First-principles data

Compound & Space group & Functional & Remark & Result & expt. \\
\hline
monoclinic LiCoF4 & No. 14 & r2SCAN+U & - & maximum on-site magnetic moment 3.09 μ_B; magnetization 0.00 T; energy by which FM order is favored over the best competing order -55 meV per magnetic atom & ordered moment = 3.62 μB (for Co, 2 K, neutron powder diffraction) \\
Sr2CrF6 & I4/mmm & r2SCAN+U & - & maximum on-site magnetic moment 3.06 μ_B; magnetization 0.00 T; energy by which FM order is favored over the best competing order -18.4 meV per magnetic atom & - \\
monoclinic CrRuSb4 & No. 10 & r2SCAN+rVV10 & - & maximum on-site magnetic moment 2.95 μ_B; magnetization 0.00 T; absolute spin polarisation at the Fermi level 0.0 %; energy by which FM order is favored over the best competing order -75 meV per magnetic atom & - \\
orthorhombic VHPO4 & No. 36 & r2SCAN+U & - & maximum on-site magnetic moment 2.23 μ_B; magnetization 0.00 T; energy by which FM order is favored over the best competing order -61.5 meV per magnetic atom & - \\
tetragonal Mn6Ru2Au & No. 139 & r²SCAN & - & maximum on-site magnetic moment 3.86 μ_B; magnetization 0.00 T; absolute spin polarisation at the Fermi level 0.0 %; energy by which FM order is favored over the best competing order -324 meV per magnetic atom & - \\
monoclinic LiMn2F6 & No. 15 & r²SCAN & - & maximum on-site magnetic moment 4.09 μ_B; magnetization 0.00 T; energy by which FM order is favored over the best competing order -4 meV per magnetic atom & - \\
Li2FeO3 & Cc & r2SCAN+U & - & maximum on-site magnetic moment 3.34 μ_B; magnetization 0.00 T; energy by which FM order is favored over the best competing order -14 meV per magnetic atom & - \\
monoclinic Fe3W3O8 & No. 5 & r2SCAN+U & the magnetic order is undecided & maximum on-site magnetic moment 3.47 μ_B; magnetization 0.00 T; energy by which FM order is favored over the best competing order -12 meV per magnetic atom & - \\